compound, symmetry, system, theory, volume per atom [Å^3/atom], experimental value
Li₂ThBi₂, P3̄m1, at a pressure of 2 GPa, SevenNet-0 (machine-learned potential), 27.7, -
Ag2Sb2MnSe6, C2/c, -, r2SCAN, 24.0, -
WO₃ (tungstia), P4̄2₁m, -1.6% uniaxial strain parallel to [001], r2SCAN, 14.0, unstrained WO3 (P21/c): volume = 13.24 Å³/atom (diffraction)
NbS2, R-3m, -1% uniaxial strain along [11-20], rVV10, 20.3, -
Mg3GaSn4, Pmmm, -, PBEsol, 22.9, -
La₂AsN, R3̄m, -, MACE-MPA-0+D3(BJ) (machine-learned potential), 22.7, -
Ag2CeN2, P-3m1, +1.2% biaxial strain in the (0001) plane, r2SCAN-L, 15.4, -
FeSbO₄ (ferric antimonate), I4₁md, -, CHGNet 0.3.0 (machine-learned potential), 11.5, -
TiV₂W, Immm, biaxially strained by -3% in the (100) plane, MACE-MPA-0 (machine-learned potential), 14.5, -
Pb₃ZnSTe₃, R3m, -, PET-OMat-S (machine-learned potential), 39.2, -
Co₄Al₃Ge, P4/mmm, at a pressure of 10 GPa, PBEsol, 10.9, -
SrSc₂HfO₆, R3̄, -, HSE06, 14.0, -
Cs₃KPd₂H₄, Amm2, -, PET-MAD-S 1.6+D3(BJ) (machine-learned potential), 24.3, -
Mn₃Al₅, Cmmm, biaxially strained by +0.75% in the (001) plane, PET-OMat-S (machine-learned potential), 13.9, -
Ni2GeSi, Pmc21, -, WC, 12.6, -
Pb3CdS4, P-43m, -, LDA, 31.0, -
Li₄Sc₂Al₂Se₃S₅, P1, -, PBEsol, 22.4, -
Y₅S₆, C2/m, -, PET-OMat-S (machine-learned potential), 22.9, -
Hg3Zn3S4Te2, P3m1, -, PBEsol, 24.9, -
ZrNi₄Au₄, I4/mmm, -, PET-OMat-S (machine-learned potential), 15.1, -
InAsS2, C2/m, -, PBEsol, 24.8, -
Pb2CdS2Se, C2/m, -, PBEsol, 24.6, -
ScAuGa, P-6m2, -, PBEsol, 17.9, -
Ti₃O, R32, -, PBEsol, 13.3, Ti3O (P-31c): volume = 13.72 Å³/atom (diffraction)
NiAs-type magnesium selenide, -, -, r2SCAN, 20.6, -
Rh₅MgAl₄, P4/mmm, -, PBEsol, 13.4, -
Mg₂ZrTiPd₄Bi₄, I4̄, -, SevenNet-l3i5 (machine-learned potential), 22.9, -
W₆Ni₇, R3̄m, biaxially strained by +0.5% in the (0001) plane, PET-OMat-S (machine-learned potential), 13.1, -
Bi3InS6, R3m, at 1 GPa, r2SCAN+D3(BJ), 24.4, -
YPdAl5, P4/mmm, +1% uniaxial strain along [100], PET-OMAD-S (machine-learned potential), 18.1, -
Y₆N₅F, C2/m, biaxially strained by +1% in the (001) plane, PBEsol, 14.5, -
cubic perovskite SrFeO3, Pm-3m, +1% biaxial strain in the (111) plane, r2SCAN, 11.4, -